At the HSE06+D3 level, OsO4 (I-42m) (at 2 GPa) shows a calculated band gap of 4.4 eV.
At the PBEsol level, Hg4Mg4TeSSe6 (Cm) shows a calculated band gap of 0.0 eV.
According to rVV10, p-chloranil (C6Cl4O2) ((001) biaxial strain, ε = +4.5%) has a calculated band gap of 1.4 eV.
According to HSE06, Bi3CoRh4La2 (P-4m2) has a calculated band gap of 0.0 eV.
According to LDA, Mo5Fe3 (Cmmm) has a calculated band gap of 0.0 eV.
At the r2SCAN level, W4Pd5Pt3 (C2) shows a calculated band gap of 0.0 eV.
According to r²SCAN+rVV10, TlFe6Ge (P4/mmm) has a calculated band gap of 0.0 eV.
According to r²SCAN+SOC, Pt2Mo2NbGe6 (Cm) has a calculated band gap of 0.0 eV.
At the DD-RSH-CAM level, Kr (P63/mmc) (at 1 GPa) shows a calculated band gap of 12.1 eV. Experimentally, Kr (solid, Fm-3m) at ambient pressure has a band gap of 11.7 eV (from Wannier series limit, n=2 and 3 lines, optical exciton series).
According to r²SCAN0, Bi3AuO6 (P2/m) has a calculated band gap of 3.3 eV.
At the TPSS level, TiFe4Si3 (P4/mmm) ((001) biaxial strain, ε = -1%) shows a calculated band gap of 0.0 eV.
According to r2SCAN, Al2InTlPo4 (P4/mcc) has a calculated band gap of 0.2 eV.
According to HSE06+D3, C6H12Cl2HgN4Se3 (P-1) has a calculated band gap of 3.3 eV.
At the SOGGA11 level, Mg7Sn (Fm-3m) shows a calculated band gap of 0.0 eV.
According to HSE06, NiCo5Mo2 (Amm2) has a calculated band gap of 0.0 eV.
According to HSE06, PtAu3Pd3Al (C2/c) has a calculated band gap of 0.0 eV.
At the PBEsol level, CrC (I41/amd) (cell parameters taken from CrB) shows a calculated band gap of 0.0 eV.
According to LDA (VWN), 2H-GaCuO2 (P63/mmc) has a calculated band gap of 1.0 eV. Experiment gives GaCuO2 (Pna21) a band gap of 1.47 eV (powder, diffuse reflectance absorption edge).
According to r2SCAN, Ni2Co2GeSi (P4mm) (cell parameters taken from Pt2Ni2GeSi) has a calculated band gap of 0.0 eV.
According to PBEsol, RhZnTi4 (P4/nmm) (at 4 GPa) has a calculated band gap of 0.0 eV.
At the HLE16 level, C6H8N2O2 (P21/c) shows a calculated band gap of 2.4 eV.
At the r²SCAN50 level, Cd4Mg3ZnS2Te6 (Cm) shows a calculated band gap of 4.0 eV.
According to HSE06, KAlO2 (Pbca) (+1.6% biaxial strain in the (001) plane) has a calculated band gap of 5.7 eV.
At the PBEsol level, LuY4P5 (I4/m) ((001)-plane biaxial strain: +3%, cell clamped out of plane) shows a calculated band gap of 0.0 eV.
According to r2SCAN, TaRhCo2 (P4/mmm) (-3% biaxial strain in the (100) plane) has a calculated band gap of 0.0 eV.
At the CAM-B3LYP level, MgZn2Cl6 (C2/m) shows a calculated band gap of 9.0 eV.
At the WC level, BiInCdTe (R3m) shows a calculated band gap of 0.0 eV.
At the DSH level, Li2TeCl6 (P-31m) shows a calculated band gap of 4.5 eV.
According to PBEsol, Cd4SeSTe2 (I-4) has a calculated band gap of 0.6 eV.
At the evGW0@PBEsol level, Bi2Si3O9 (P63/m) (at 4 GPa) shows a calculated band gap of 5.6 eV.
According to PBEsol, Cd3Mg2Se5 (Imm2) has a calculated band gap of 1.1 eV.
At the LDA level, BiSc4Se3 (Fmmm) shows a calculated band gap of 0.0 eV.